Within PBEsol, monoclinic Sn4Se5S3 in Cm ((010) plane strained biaxially by -2%) is found to have an average electron effective mass of 0.35 m₀. Within r2SCAN, orthorhombic RbAgMnF6 in Imma is found to have a magnetic moment per atom of 0.39 μ_B/atom. AuCu9Ga2 in P3m1 was studied in PBEsol, where its density of states within about 0.4 eV of the Fermi energy equals 0.309 states/eV per atom. rhombohedral AgSbTi2O6 in R3 ((0001) plane strained biaxially by -0.75%) was studied in r2SCAN, where its calculated band gap equals 2.53 eV. tetragonal BaPbTi2O6 in P4/mmm was studied in MACE-MPA-0 (machine-learned potential), where its V/N equals 12.8 A^3/atom. Within PBE, orthorhombic SmNiSi3 in Cmmm is found to have a cell parameter a of 3.969 Å, a lattice parameter b of 21.20 Å and a cell length c of 4.017 Å. Experimentally, it has a = 3.965, b = 21.144, c = 4.007 Å (single crystal, single-crystal X-ray diffraction, on the paper's own axes). Within MACE-MPA-0 (machine-learned potential), tetragonal LaBiAl2O6 in I-42m (remark: without LO-TO splitting) is found to have a maximum zone-center phonon frequency (no LO-TO splitting) of 711 1/cm. cubic Pt3Al7 in Im-3m (-3% (110) biaxial strain, out-of-plane dimension fixed) was studied in MEAM (force field) (remark: doubtful: the cells may differ in a second way, such as a distortion that only some of them made, so their differences needn't come from the stated change), where its strain energy equals -79.80 meV atom⁻¹ and its average in-plane stress (σxx + σyy)/2 (tensile > 0) equals -2.777 GPa.